Computed values

Within r²SCAN, orthorhombic cadmium stannate is found to have an electronic dielectric constant of 4.72, a frequency of the lowest-lying optic mode at the zone centre of 77 cm⁻¹, a maximum zone-center phonon frequency with LO-TO splitting of 611 cm⁻¹, a lowest polar phonon frequency of 94 cm⁻¹ and a static birefringence Δn(0) of 0.419.
a spinel mercury chromite(100) slab was studied in r²SCAN+U, where its workfunction equals 4.93 eV.
The (121) surface of La3Mg4Si4 (space group Immm) was studied in r²SCAN, where its workfunction equals 3.38 eV.
Cu1 Nb1 Te2 (space group No. 186) was studied in rev-vdW-DF2, where its ρ_calc equals 7.38 g/cm³, its energy relative to the most stable decomposition products equals 108 meV/atom and its electronic density of states at the Fermi level N(E_F) equals 0.06 per eV per atom.
Within r²SCAN, La2 Ni4 Si3 Zn1 (space group No. 99) (remark: the magnetic order is undecided) is found to have a maximum local magnetic moment of 0.37 μ_B, a J_s of 0.06 T, an absolute spin polarisation at the Fermi level of 14 % and a FM stabilisation energy against the most favourable competing order of 0.0 meV per magnetic atom.
Within phonons at Γ and the response to a field (r²SCAN), Ca1 Cd2 O3 (space group No. 63) is found to have a static dielectric constant used in AMSET of 10.8 and an effective polar optical phonon energy ħω_po of 60 meV.
Cd5SeS4 (space group P21) was studied in HSE, where its computed E_g (direct) equals 2.08 eV.
CoTi2O5 (space group Cmcm) was studied in r²SCANh, where its maximum local magnetic moment equals 2.54 μ_B, its J_s equals 0.00 T and its FM stabilisation energy against the most favourable competing order equals -15 meV per magnetic atom.
Within r²SCAN, Bi4 H2 O1 Sr8 (space group No. 139) is found to have an atomic volume of 29.9 Å^3/atom.
Rb3Cd7 (space group Cmmm) was studied in r²SCAN, where its magnetization M equals 0.00 μ_B/atom.
ordered Ga0.5Al0.5Sb (space group No. 160) was studied in HSE06+D3, where its enthalpy of formation equals -0.18 eV per atom.
ordered Mg0.2Zn0.8Te (space group No. 156) was studied in evGW0, where its computed band-gap energy equals 2.74 eV.
Ge2 Mg1 Mn1 O6 (space group No. 15) was studied in r²SCAN+U, where its incompressibility equals 122 GPa.
C1 Ce1 Mo2 Si2 (space group No. 123) was studied in r²SCAN, where its computed band-gap energy equals 0.00 eV. Measurements on C1 Ce1 Mo2 Si2 (P4/mmm) find a band gap of 0 eV (a metal, no gap).
Within r²SCAN, chalcopyrite magnesium germanium arsenide is found to have a ρ_calc of 4.15 g/cm³, an energy relative to the most stable decomposition products of 8 meV/atom and an atomisation energy per atom of 3.19 eV per atom.
an Al1 Co1 Fe1(01-12) slab (space group No. 156) was studied in r²SCAN, where its surface formation energy equals 2.17 J m-2.
Within r²SCAN, the (112) surface of Cu2MnAlSe4 (space group I-4) is found to have a surface formation energy of 0.51 J m-2.
Cu8Be (space group I4/mmm) was studied in r²SCAN, where its incompressibility equals 163 GPa.
Within r²SCAN, ScZr6N8 (space group Fm-3m) is found to have a relative spread of the superconducting gap over the Fermi surface (r2SCAN, with any SOC correction) of 19 %, a defect-free London length λ_L calculated with r2SCAN, including the spin-orbit correction if any of 44 nm, a clean-limit coherence length (r2SCAN, with any SOC correction) of 478 nm, a product λ⟨ω²⟩ of EPC constant and mean square phonon frequency in r2SCAN, with any SOC correction of 975 meV² and an α²F-weighted log-average phonon energy from r2SCAN, including any correction for SOC of 36.7 meV.
a GdFeO3-type SRO(111) slab was studied in r²SCAN, where its surface formation energy equals 1.42 J m-2.
The (010) surface of Li2MgBr4 (space group Cmmm) was studied in r²SCAN+rVV10, where its surface formation energy equals 0.27 J m-2.
O1 Sc1 Ti1 (space group No. 74) was studied in r²SCAN, where its rigidity modulus equals 81 GPa and its Young's modulus of elasticity equals 204 GPa.
Within r²SCAN, ordered NbW0.5Mo0.5 (space group No. 225) is found to have a second-largest principal plasma energy ħω_p as a fraction of the largest of 1, a flat-surface absorptance averaged over the solar spectrum of 32 %, a daylight transmittance at a film thickness of 200 nm of 0.00 %, a plasmonic figure of merit −ε′/ε″ at 555 nm of 0.00, a reflectivity R(λ = 555 nm) of 53 % and a ΔR between polarizations at 555 nm of 0 points.
Al1 O6 Sc3 (space group No. 206) was studied in HSE, where its atomic volume equals 11.0 Å^3/atom.